Formula  Space group  Case  Method  Result  observed
InSc3BN5  Imm2, No. 44  -  LDA  calculated direct gap Eg,dir 0.914 eV  -
ZnCdMgTe3  Imm2, No. 44  -  optPBE-vdW  calculated direct gap Eg,dir 1.100 eV  -
ordered Mg0.8Zn0.2Se  R3m, No. 160  -1.5% uniaxial strain along [1-100]  HISS  calculated direct gap Eg,dir 3.378 eV  -
KCsS  R-3m, No. 166  on the lattice of CsKSe  HSE06  calculated direct gap Eg,dir 2.932 eV  -
Ag3AuO2  R-3m  -  PBEsol  calculated direct gap Eg,dir 0.436 eV  -
Sn2CdMgSb4  I-4, No. 82  -  HSE06  calculated direct gap Eg,dir 0.586 eV; reciprocal of the direction-averaged inverse hole effective mass 0.100 mₑ  -
Pb3Ge2S2Se3  R3m, No. 160  -  HSE06  calculated direct gap Eg,dir 0.830 eV; reciprocal of the direction-averaged inverse hole effective mass 0.173 mₑ  -
Hg4CdSe3Te2  Imm2, No. 44  -0.8% biaxial strain in the (001) plane  B3PW91  calculated direct gap Eg,dir 0.249 eV  -
Li2ScTlS2Se2  P1  -2.25% uniaxial strain along [010], other dimensions held  HSE06  calculated direct gap Eg,dir 2.882 eV; E(ε) − E(0) 1.721 meV/atom; σ_uniaxial (tensile > 0) -0.986 GPa  -
Ga2MgGeN4  I-42m, No. 121  on the lattice of MgAl2GeN4  HSE06  calculated direct gap Eg,dir 3.829 eV  -
1T-PtS2  -  +0.75% shear strain between [1-100] and [0001]  GLLB-SC  calculated direct gap Eg,dir 1.296 eV  -
ordered Cd0.25Zn0.75O  P-4m2, No. 115  +0.5% uniaxial strain along [001]  HSE06  calculated direct gap Eg,dir 1.816 eV; E(ε) − E(0) 0.055 meV/atom; σ_uniaxial (tensile > 0) 0.278 GPa  Cd0.25Zn0.75O (alloy, P63mc): band gap 2.46 eV (film, near-band-edge luminescence)